Calculated properties

r2SCAN run on PtRb2Si2 (P-3m1, No. 164) finished: cell volume per atom = 41 Å³ per atom
CHGNet 0.3.0 (machine-learned potential) run on bcc Fe, under uniaxial strain of -1.2% in the [001] direction finished: cell volume per atom = 12 Å³ per atom [measured: unstrained Fe (Im-3m): volume = 11.64 Å³/atom (10 K, diffraction)]
PBEsol run on Pb2ZrHfO6 (P4mm) finished: cell volume per atom = 14 Å³ per atom
SevenNet-l3i5 (machine-learned potential) run on SrZrO3 (Cmcm) finished: cell volume per atom = 14 Å³ per atom [measured: SrZrO3 (Pnma): volume = 13.79 Å³/atom (diffraction)]
PBEsol run on γ-CuTi finished: cell volume per atom = 14 Å³ per atom [measured: volume = 14.22 Å³/atom (diffraction)]
MACE-MPA-0+D3(BJ) (machine-learned potential) run on CaMgPCl (R3m) finished: cell volume per atom = 22 Å³ per atom
MACE-MPA-0 (machine-learned potential) run on AsIn3NP (Pm, No. 6) finished: cell volume per atom = 23 Å³ per atom
PBE+U run on BaO6SrTi2 (Fm-3m, No. 225) finished: cell volume per atom = 13 Å³ per atom